Within GGA-PBE, orthorhombic RuCoNiSi6 (ruthenium cobalt nickel silicide) (Imm2) (-1% isotropic strain within the (001) plane) is found to have a longest Si bond length in the first coordination shell of 2.846 Å and a lattice strain Δd/d_0 of the (001) planes of 1.052 %. As measured, LiPd2Sn (Fm-3m) has a volume of 15.36 Å³/atom (diffraction). cubic LiPd2Sn intermetallic (Fm-3m) was studied in GGA-PBEsol, where its V/N equals 15.3 Å³/atom. When In (A6, I4/mmm) is measured, the density is 7.31 g/cm³ (298 K). bcc In was studied in r²SCAN, where its mass density equals 7.156 g/cm3, its average nearest-neighbor distance ⟨d_NN⟩ equals 3.259 Å, its unit-cell edge length a equals 3.763 Å and its mean distance between the indium site and the 8 closest atoms equals 3.259 Å. Within GGA-PBEsol, monoclinic PtNi3GeSi3 (Pm) is found to have a mean distance between the platinum site and the 10 closest atoms of 2.583 Å. Within SevenNet-0 (machine-learned potential), orthorhombic W2MoN3 (tungsten molybdenum nitride) (Imm2) (-1.2% isotropic strain within the (001) plane) is found to have a V/N of 10.3 Å³/atom. cubic Si7Ge (P-43m) was studied in DFT-LDA, where its G_VRH equals 61.84 GPa, its E_VRH equals 152.2 GPa, its c11 equals 156.7 GPa, its c12 equals 62.70 GPa and its c44 equals 74.32 GPa. rhombohedral ScLiH2F2 (R3m) was studied in optB88-vdW (remark: doubtful), where its conduction-band effective mass equals 3.81 m_0. Within RPBE+D3, cubic InB3As4 (P-43m) is found to have a bulk modulus of 92 GPa. tetragonal LuInAl2As4 (lutetium indium aluminum arsenide) (P4/mmm) was studied in PET-OMAD-S (machine-learned potential), where its lowest optical phonon frequency at Γ (imaginary shown as negative) equals -34.29 cm⁻¹. CdHgZnTe3 (Imm2) was studied in Stillinger-Weber (force field), where its G_VRH equals 17.77 GPa, its E_VRH equals 47.21 GPa, its VRH Poisson's ratio equals 0.328, its longitudinal wave velocity of the polycrystalline aggregate equals 3.244 km s⁻¹, its speed of sound (shear waves, polycrystal) equals 1.641 km s⁻¹ and its θ_D from the mean sound velocity equals 172.7 K. Within SevenNet-0 (machine-learned potential), trigonal NbCr2Ta3C6 (niobium chromium tantalum carbide) (P3) is found to have a V/N of 11.3 Å³/atom. Within PBE+D3(BJ), monoclinic WMoS2Se2 (Pm) (under biaxial strain of -4.5% in the (001) plane, other dimensions fixed) (remark: without LO-TO splitting) is found to have a highest-frequency Γ mode without LO–TO splitting of 449 cm⁻¹. HfFe2 (Fd-3m) was studied in GGA-PBEsol, where its computed energy gap equals 0.00 eV. BaO2 (Pnma) (at 4.5 GPa) was studied in HSE06@PBE, where its computed direct gap E_g,dir equals 5.420 eV. Within GGA-PBEsol, VW3CN3 (Cm) is found to have a mass density of 12.44 g/cm3, an average nearest-neighbor distance ⟨d_NN⟩ of 1.970 Å, a unit-cell edge length a of 11.94 Å, a b of 2.948 Å, a cell length c of 5.097 Å and a cell angle beta (conventional cell) of 102.4 °. tetragonal FeNiN (iron nickel nitride) (P4/mmm) (+1% isotropic strain within the (001) plane) was studied in PET-OMat-S (machine-learned potential), where its V/N equals 9.8 Å³/atom.